Calculated properties

Compound & Space group & System & Method & Cell volume per atom [Å3/atom] & expt. \\
\hline
orthorhombic Li3H2F & #71 & - & hybrid DFT (HSE06) & 8 & - \\
tetragonal AuCd2GaTe4 (gold cadmium gallium telluride) & #121 & - & DFT (PBEsol) & 32 & - \\
rhombohedral GaIn3AsSb3 & #160 & - & DFT (r2SCAN) & 32 & - \\
monoclinic Zn3MgSe2Te2 & #8 & - & DFT (r2SCAN) & 27 & - \\
YPtSb & F-43m & - & PET-OMAD-S (machine-learned potential) & 23 & volume 23.05 Å³/atom (diffraction) \\
orthorhombic InGaAs2 (indium gallium arsenide) & #65 & - & WC & 27 & - \\
Ag3TiF7 & Cm & - & DFT (PBEsol) & 13 & - \\
In4Ga3P7 & R3m & - & DFT (PBEsol) & 23 & - \\
tetragonal BaIr2Si2 (barium iridium silicide) & #139 & - & DFT (r2SCAN) & 21 & - \\
hexagonal Ta4WN5 (tantalum tungsten nitride) & #187 & - & OFR2 & 11 & - \\
monoclinic Ga2SeS2 & #8 & - & PET-MAD-S 1.6 (machine-learned potential) & 25 & - \\
cubic Pd-Zn compound Pd3Zn & #221 & +0.75% biaxial strain in the (001) plane & PET-OMAD-S (machine-learned potential) & 14 & - \\